[HISS] C12H14Ru (P212121), at 4.5 GPa: computed VBM–CBM gap = 4.3 eV
[HSE06] TiMnTe4 (P-3m1), -1.5% biaxial strain in the (0001) plane: computed VBM–CBM gap = 0.0 eV
[PET-OMat-S (machine-learned potential)] Sn3MgS4 (Pm-3m, No. 221): mean atomic volume = 24 Å3/atom
[GW (G0W0@HSE06)] LaSO (Cmce): computed VBM–CBM gap = 3.3 eV [experiment: band gap = 2.56 eV (powder, diffuse reflectance)]